Task: estimate the PBEsol result for Ti$_{2}$SrBaO$_{6}$ (space group No. 123) (in the BaSrZr$_{2}$O$_{6}$ lattice).
Answer: theoretical minimum direct energy gap 1.536 eV
Experiment gives Ti2SrBaO6 (alloy, Pm-3m) a smallest direct gap of 3.96 eV (film, optical transmittance).

Task: estimate the r2SCAN result for C$_{18}$H$_{8}$N$_{4}$O$_{2}$ (space group No. 12) (under 1 GPa).
Answer: theoretical minimum direct energy gap 1.684 eV

Q: What does HSE06 give for H4PbNCl3 (space group R3)?
A: The theoretical minimum direct energy gap is 3.773 eV.

Task: estimate the PBEsol result for ZnGeO$_{3}$ ilmenite.
Answer: theoretical minimum direct energy gap 2.497 eV

Task: estimate the r²SCANh result for ICl3 (space group P-1).
Answer: theoretical minimum direct energy gap 2.796 eV

Task: estimate the LDA (VWN) result for InYSe$_{3}$ (space group No. 160).
Answer: theoretical minimum direct energy gap 0.528 eV

Task: estimate the TASK result for C$_{6}$H$_{8}$O$_{2}$ (space group No. 15) (under 2 GPa).
Answer: theoretical minimum direct energy gap 3.153 eV

Task: estimate the r2SCAN result for GaAuSe$_{2}$ (space group No. 12) (in the AuAlSe$_{2}$ lattice).
Answer: theoretical minimum direct energy gap 0.691 eV

Task: estimate the HSE06 result for a sheet of Hf4ZrSe10 (+3% biaxial strain in its plane).
Answer: theoretical minimum direct energy gap 2.111 eV

Task: estimate the HSE06+D3(BJ) result for C13H10N4Te5 (space group C2).
Answer: theoretical minimum direct energy gap 2.008 eV and orientationally averaged effective hole mass (harmonic average) 1.182 m0

Q: What does B3LYP give for TiPtS2Se2 (space group P-3m1) (-2.25% biaxial strain in the (11-20) plane, other dimensions held)?
A: The theoretical minimum direct energy gap is 0.591 eV.

Task: estimate the LDA result for RbCN (space group No. 59) (in the KCN lattice).
Answer: theoretical minimum direct energy gap 4.802 eV

Task: estimate the HSE06 result for Sn2ZrPbO6 (space group P4mm).
Answer: theoretical minimum direct energy gap 3.341 eV

Q: What does HISS give for Al$_{8}$P$_{5}$As$_{3}$ (space group No. 38) (ordering with Amm2 symmetry, 54% of pairs unlike)?
A: The theoretical minimum direct energy gap is 2.484 eV.

Q: What does SOGGA11-X give for Ga$_{2}$InSc$_{2}$N$_{5}$ (space group No. 2)?
A: The theoretical minimum direct energy gap is 4.756 eV.

Task: estimate the HSE06+D3(BJ) result for W$_{2}$HfSe$_{8}$ (space group No. 164).
Answer: theoretical minimum direct energy gap 0.911 eV and orientationally averaged effective hole mass (harmonic average) 0.489 m0

Q: What does r2SCAN give for CsHBr$_{2}$ (space group No. 140) (under +2.25% shear between [110] and [001])?
A: The theoretical minimum direct energy gap is 5.246 eV.

Q: What does mBJ give for anti-La2O3-type Mg$_{3}$N$_{2}$ (under biaxial strain of -1.5% in the (11-20) plane)?
A: The theoretical minimum direct energy gap is 3.104 eV.
In experiments on unstrained Mg3N2 (anti-bixbyite, Ia-3), the band gap is 2.8 eV.

Task: estimate the vdW-DF3-opt1 result for cassiterite (SnO$_{2}$) (under biaxial strain of +3% in the (100) plane).
Answer: theoretical minimum direct energy gap 0.704 eV
In the lab, SnO2 (P42/mnm) shows a band gap of 3.6 eV (n-type).

Task: estimate the HSE06 result for Ba$_{2}$KRbP$_{2}$ (space group No. 115).
Answer: theoretical minimum direct energy gap 1.679 eV, Hill-averaged shear modulus G$_{H}$ 11.45 GPa, aggregate Young's modulus Y (VRH) 29.82 GPa, C$_{11}$ 39.79 GPa, C$_{12}$ 22.34 GPa and C$_{13}$ 13.17 GPa

Q: What does B3PW91 give for Ag3InAl2Se6 (space group I-4)?
A: The theoretical minimum direct energy gap is 2.010 eV.

Q: What does HSE06 give for PtRb$_{2}$C$_{6}$N$_{6}$ (space group No. 162) (in the K$_{2}$PtC$_{6}$N$_{6}$ lattice)?
A: The theoretical minimum direct energy gap is 7.432 eV.

Task: estimate the HSE06 result for Mg$_{8}$S$_{5}$Se$_{2}$Te (space group No. 156).
Answer: theoretical minimum direct energy gap 2.039 eV

Task: estimate the TASK result for C$_{9}$H$_{6}$CrO$_{3}$ (space group No. 11) (under 2 GPa).
Answer: theoretical minimum direct energy gap 3.865 eV